- orthorhombic Ga1 S9 Sb1 Sm4 (space group Aea2, orthorhombic): revPBE lattice constant a 13.833 Å, lattice constant b 14.254 Å, lattice constant c 14.600 Å; vs expt.: a = 13.64, b = 13.983, c = 14.166 Å (293 K, diffraction, on the paper's own axes)
- tetragonal Cu1 In1 Te2 (space group I-42d, tetragonal): r²SCAN0 lattice constant a 6.218 Å, lattice constant c 12.459 Å; vs expt.: a = 6.179, c = 12.365 Å (chalcopyrite, 298 K)
- Bi4GeTe7 (space group P-3m1): B3LYP (remark: it relaxed far from the starting structure) lattice constant a 4.464 Å, lattice constant c 35.665 Å; vs expt.: a = 4.348 Å (trigonal)
- monoclinic Ge1 In2 Li2 Se6 (space group Cc, monoclinic): AM05 lattice constant a 12.793 Å, lattice constant b 7.553 Å, lattice constant c 12.731 Å, cell angle β 109.83 degrees; vs expt.: a = 12.723, b = 7.453, c = 12.67 Å (single crystal, 296 K, single-crystal diffraction, on the paper's own axes)
- demicheleite-(Cl) (BiSCl) (space group Pnma): DFT (PBE) (remark: it relaxed far from the starting structure) lattice constant a 7.676 Å, lattice constant b 3.990 Å, lattice constant c 11.780 Å; vs expt.: a = 7.751, b = 3.995, c = 9.992 Å (diffraction, on the paper's own axes)
- orthorhombic Eu3 In2 P4 (space group Pnnm, orthorhombic): revPBE+D3 lattice constant a 6.346 Å, lattice constant b 15.735 Å, lattice constant c 4.249 Å; vs expt.: a = 6.699, b = 16.097, c = 4.271 Å (90 K, diffraction, on the paper's own axes)
- orthorhombic perovskite SrPbO3: revTPSS lattice constant a 6.055 Å, lattice constant b 8.392 Å, lattice constant c 5.900 Å; vs expt.: a = 5.955 Å (298 K, powder XRD, on the paper's own axes)
- TmPO4 (space group I41/amd): rev-vdW-DF2 lattice constant a 6.824 Å, lattice constant c 5.982 Å; vs expt.: a = 6.829, c = 5.98 Å (diffraction)
- rhombohedral B1 Na1 O2 (space group R-3c, rhombohedral): revPBE lattice constant a 12.113 Å, lattice constant c 6.861 Å; vs expt.: a = 11.94, c = 6.49 Å
- Er3Al5O12 garnet: HSEsol lattice constant a 11.846 Å; vs expt.: a = 11.98 Å (garnet)
- VCl3 (space group R-3): revPBE+D3 lattice constant a 5.905 Å, lattice constant c 17.056 Å; vs expt.: a = 6.012 Å (BiI3 type)
- α-Nb2C (space group Pnma, orthorhombic): DFT (r2SCAN) lattice constant a 10.973 Å, lattice constant b 3.093 Å, lattice constant c 4.976 Å
- delafossite CuFeO2 (space group R-3m): BEEF-vdW lattice constant a 3.087 Å, lattice constant c 17.294 Å; vs expt.: a = 3.03, c = 17.13 Å (delafossite)
- lacunar spinel GaV4Se8 (space group F-43m): BLYP lattice constant a 10.496 Å; vs expt.: a = 10.141 Å (cubic lacunar spinel, powder, 300 K, x-ray diffraction)
- hcp Co: BLYP lattice constant a 2.532 Å, lattice constant c 4.089 Å; vs expt.: a = 2.5 Å
- pyrite-type RuS2 (space group Pa-3): revPBE lattice constant a 5.673 Å; vs expt.: a = 5.58 Å (pyrite)
- NaTl-type LiIn: vdW-DF-cx lattice constant a 6.819 Å; vs expt.: a = 6.8 Å (B32)
- triclinic B2 Fe2 O5 (space group P-1, triclinic): hybrid DFT (HSE06) lattice constant a 3.281 Å, lattice constant b 6.127 Å, lattice constant c 9.370 Å, cell angle α 104.32 degrees, cell angle β 91.12 degrees, cell angle γ 91.53 degrees; vs expt.: a = 3.239, b = 6.168, c = 9.387 Å (single crystal, single-crystal X-ray diffraction, on the paper's own axes)
- trigonal Cs3Bi2Br9: r²SCAN+rVV10 lattice constant a 7.896 Å, lattice constant c 9.798 Å; vs expt.: a = 7.967, c = 9.842 Å (layered vacancy-ordered perovskite, 300 K, powder XRD)
- SbTeI (space group C2/m): r²SCAN+D4 lattice constant a 13.987 Å, lattice constant b 4.263 Å, lattice constant c 9.434 Å, cell angle β 129.30 degrees; vs expt.: a = 13.698, b = 4.229, c = 9.191 Å (monoclinic, single crystal, single-crystal XRD, on the paper's own axes)
- ReSi (space group P213): r²SCAN0 lattice constant a 4.736 Å; vs expt.: a = 4.775 Å (powder)
- trigonal Ge3 O11 Pb5 (space group P3, trigonal): vdW-DF-cx lattice constant a 10.222 Å, lattice constant c 10.686 Å; vs expt.: a = 10.19, c = 10.624 Å (ferroelectric, trigonal P3)
- Heusler Fe2MnSi: DFT-LDA lattice constant a 5.469 Å; vs expt.: a = 5.663 Å (L2_1 full Heusler, 300 K, powder XRD)
- langasite-type Sr3Ga3TaSi2O14: RPBE lattice constant a 8.514 Å, lattice constant c 5.175 Å; vs expt.: a = 8.293, c = 5.078 Å (diffraction)